* LiGaSSe in P3m1: PBE unit cell dimension a 3.667 Å, cell parameter along the c axis 6.274 Å, ρ 4.266 g/cm3, mean nearest-neighbour (NN) spacing 2.577 Å, mean nearest-neighbour (NN) distance of lithium for a coordination number of 8 2.819 Å
* DyO4V in I41/amd: PBEsol unit cell dimension a 7.125 Å, cell parameter along the c axis 6.243 Å, ρ 5.814 g/cm3, mean nearest-neighbour (NN) spacing 1.808 Å, mean nearest-neighbour (NN) distance of dysprosium for a coordination number of 8 2.356 Å; vs expt.: a = 7.145, c = 6.31 Å (zircon type)
* Cd2SeTe in P-4m2, neutral Cd on the Te site, cell size N_atoms = 32: PBE average nearest-neighbor outward relaxation at the defect site -0.115 Å, max. displacement of host atoms 0.745 Å
* Bi2Te4Zn in R-3m, 2D sheet, 1 layer thick: HSE06 ionisation energy 5.3 eV
* gamma-N4Si3 in Fd-3m, Fe substituting for Si (6-fold site), dopant: Fe, 16.7%: SCAN net spin magnetisation per cell 2 Bohr magnetons, largest single-site spin moment (m_max) 1.764 Bohr magnetons
* CN4Ti5 (010) in Immm, 8.5 Å thin film: SevenNet-0 (machine-learned potential) surface energy γ 1.4 J/m2
* tetragonal HfO2: r2SCAN cell volume per atom 11 A^3/atom; vs expt.: HfO2 (P21/c): volume = 11.53 Å³/atom (diffraction)
* As3In5P2 in Cm, Pb substituting for In (next to 3 As and 1 P), 1 in every 15 substituted: PBE unit cell dimension a 7.485 Å, b 21.68 Å, cell parameter along the c axis 4.330 Å, mean distance between the dopant and its 4 nearest neighbours 2.783 Å, atomic volume change ΔΩ/Ω_0 1.539 %
* Al4GeO8 in C2/m: PBEsol (remark: without LO-TO splitting) maximum zone-center phonon frequency (no LO-TO splitting) 879 cm⁻¹
* TaSi3C4 in P3m1, neutral Ta vacancy, 32-atom cell, from the pure elements: PBEsol ΔE_f 3.4 eV
* NiCu5 in C2/m, (010) surface, 11.3 Å film: PBE work function 4.6 eV
* Cu, neutral interstitial H, 27-atom host supercell, chemical potentials taken from the elemental phases: PBEsol ΔE_f 0.3 eV
* CdMg2S5Zn2 (11-20) in R3m, 3.9 Å thin film: PBEsol electron affinity 3.6 eV
* Ba2HfNbO12Sr2Ti2 in P-4m2: MACE-MPA-0 (machine-learned potential) formation energy from the elements -3.2 eV atom⁻¹
* antifluorite Na2Te (311), 8.7 Å thin film: rSCAN electron affinity 2.4 eV
* O4SiZn2 in Pbam: r2SCAN harmonic average of the effective mass of holes over crystal directions 1.165 mₑ
* C2GaV (11-20) in R3m, 8.2 Å thin film: LDA (remark: doubtful: it includes the strain energy of another functional's geometry) surface energy γ 2.2 J/m2
* Cr2N5Ti3 in C2/m: r2SCAN (remark: doubtful: it includes the strain energy of another functional's geometry) formation energy from the elements -1.5 eV atom⁻¹
* FeB-type LaSi in Pnma: LDA electronic DOS in a window of about ±0.2 eV centered on the Fermi energy 0.894 states/eV per atom
* Pd in Fm-3m, (110) surface, 11.0 Å film: PBEsol electronic DOS in a window of about ±0.2 eV centered on the Fermi energy 2.180 states/eV per atom
* hexagonal PdTe, Ag substituting for Pd, 1 in every 16 substituted: r2SCAN+rVV10 (remark: doubtful: it includes the strain energy of another functional's geometry) substitution energy E_sub 0.7 eV
* ZnSiBi2 in R3m, (11-20) surface, 9.0 Å film: PBE surface energy γ 0.3 J/m2
* β-Co: PBEsol unit cell dimension a 3.464 Å, ρ 9.415 g/cm3, mean nearest-neighbour (NN) spacing 2.450 Å, minimum interatomic distance 2.450 Å; vs expt.: a = 3.537 Å (alpha, fcc), density = 8.8 g/cm³ (fcc, 298 K)
* GeSi3Ti2 in P2, Bi substituting for Ge (site 1 of 2), 1 in every 6 substituted: r2SCAN+SOC electronic DOS in a window of about ±0.4 eV centered on the Fermi energy 0.328 states/eV per atom